## Cu2CoSnS4 (space group Fmm2), +2% biaxial strain in the (001) plane
DFT (PBEsol) results
total magnetic moment per atom: 0.00 Bohr magnetons per atom

## BiLiO3 (space group R-3, #148)
DFT (PBE) results
lowest optical phonon frequency at Γ (imaginary shown as negative): 82.41 cm-1

## AlCuTe2 (space group P3m1, #156), -1% isotropic strain within the (0001) plane
DFT (LDA) results
strain-induced change in total energy: 2.064 meV/atom
mean in-plane stress σ_∥ (positive = tensile): -1.236 GPa

## Au2HgS4Si, isolated sheet
DFT (r2SCAN) results
E_vac − E_CBM: 4.50 eV

## Al4SSe2Te (space group P3m1, #156), +1.5% biaxial strain parallel to (0001), zero out-of-plane strain
DFT (LDA) results
computed energy gap: 0.97 eV

## CsGeI2Br (space group Pmmm), +2% biaxial strain in the (001) plane, other dimensions held
DFT (PBE) results
electron effective mass m*: 0.22 m_e

## N4OSZr4 (space group Cm, #8)
SevenNet-0+D3(BJ) (machine-learned potential) results
lowest optical phonon frequency at Γ (imaginary shown as negative): 49.31 cm-1

## Ta5VC6 (space group P-3m1), -1.5% uniaxial strain along [11-20]
DFT (PBE) results
average strain perpendicular to the loading direction: 0.386 %

## Mg10Al3In (space group Cm)
PET-MAD-S 1.6 (machine-learned potential) results
atomic volume: 21.5 Å³/atom

## Fe6Co (space group C2/m), +1.6% biaxial strain in the (001) plane, other dimensions held
PET-OMat-S (machine-learned potential) results
strain-induced change in total energy: 6.508 meV/atom
mean in-plane stress σ_∥ (positive = tensile): 5.629 GPa

## AsGa, +4.5% [110] uniaxial strain
r2SCAN+rVV10 results
remark: without LO-TO splitting
top zone-centre optical mode: 271 cm-1
experiment: unstrained AsGa (F-43m): highest zone-centre phonon 267.5 cm⁻¹ (zone-centre TO phonon)

## rock-salt MgS (space group Fm-3m)
PET-MAD-S 1.6 (machine-learned potential) results
polycrystalline longitudinal elastic wave velocity v_l: 7.663 km s⁻¹
aggregate shear-wave velocity V_S: 4.572 km s⁻¹
θ_D^el: 578.7 K

## NNi3 (space group P6_322, #182)
RPBE results
DOS near E_F (about ±0.2 eV): 0.596 states/eV per atom

## CaO6PbZr2 (space group P4/mmm, #123)
hybrid DFT (HSE06) results
computed lowest direct band-gap energy E_dir: 4.138 eV

## LaZn (space group Pm-3m, #221), lattice parameters set to YZn values
SevenNet-0 (machine-learned potential) results
polycrystalline shear modulus in the Voigt-Reuss-Hill approximation: 17.57 GPa
aggregate Young's modulus Y (VRH): 48.94 GPa
C11: 85.75 GPa
C12: 71.51 GPa
C44: 31.63 GPa
VRH Poisson's ratio: 0.393

## FeNbO6Pb2 (space group P4/mmm, #123), +1.6% [001] uniaxial strain
DFT (LDA) results
DOS near E_F (about ±0.2 eV): 0.313 states/eV per atom
spin polarization near the Fermi level: -45.69 %
maximum local spin moment: 3.008 μB
experiment: unstrained PbFe0.5Nb0.5O3 (alloy, rhombohedral perovskite, R3): ordered moment 0.8 μB (polycrystal, for Fe, 77 K, neutron diffraction)

## Zn2AsF (space group R3m), at 2 GPa
DFT (PBEsol) results
computed energy gap: 0.00 eV

## Bi2GeI2 (space group R-3m, #166), +1.2% isotropic strain within the (0001) plane
PBE+D3(BJ) results
ε_zz (z normal to the (0001) plane): -0.961 %

## GeSi6Sn (space group R3m, #160)
GFN1-xTB (tight binding) results
C44: 35.35 GPa
VRH Poisson's ratio: 0.305
theoretical Vickers hardness (H_v, empirical model): 5.571 GPa
polycrystalline longitudinal elastic wave velocity v_l: 6.394 km s⁻¹
aggregate shear-wave velocity V_S: 3.387 km s⁻¹
θ_D^el: 395.0 K

## Ga2GeTe4 (space group R-3m, #166), lattice parameters set to GeSc2Te4 values
DFT (LDA) results
computed energy gap: 0.00 eV

## Mo3CB2 (space group Amm2)
PET-OMAD-S (machine-learned potential) results
atomic volume: 10.8 Å³/atom

## AsCa2F (space group R-3m, #166), under 10 GPa
PW91 results
computed lowest direct band-gap energy E_dir: 2.287 eV

## InP, +1% isotropic strain within the (001) plane
PET-OMat-S+D3(BJ) (machine-learned potential) results
strain-induced change in total energy: 1.221 meV/atom
mean in-plane stress σ_∥ (positive = tensile): 0.773 GPa

## AsMn2P (space group Pmn2_1, #31), +3% isotropic strain within the (001) plane
DFT (PBE) results
spin polarization near the Fermi level: -39.61 %
maximum local spin moment: 1.802 μB

## AgCuF4Na (space group Pc, #7), under +4.5% shear between [010] and [001]
DFT (LDA) results
remark: doubtful
total magnetic moment per atom: 0.14 Bohr magnetons per atom

## NbRe3 (space group Cmmm, #65)
DFT (PBEsol) results
atomic volume: 15.2 Å³/atom

## body-centered cubic Sn, under 0.5 GPa
DFT (LDA) results
computed energy gap: 0.00 eV
experiment: Sn (Fd-3m) at ambient pressure: band gap 0 eV (at an unstated temperature)

## CrLaO6Te (space group P-31c, #163)
HSE03 results
maximum local spin moment: 2.847 μB

## Au3Co3Fe2 (space group P4mm, #99)
DFT (LDA) results
remark: doubtful: it includes the strain energy of another functional's geometry
E_f: 0.15 eV atom⁻¹

## BiIn3O6 (space group R3, #146)
r2SCANh results
computed energy gap: 2.81 eV

## BiSbSe3, isolated sheet, biaxially strained in plane by +2%
DFT (PBEsol) results
remark: without LO-TO splitting
top zone-centre optical mode: 190 cm-1

## Al2As3Ga (space group I-4m2, #119), -1% isotropic strain within the (001) plane
HSE06@PBE results
computed energy gap: 1.89 eV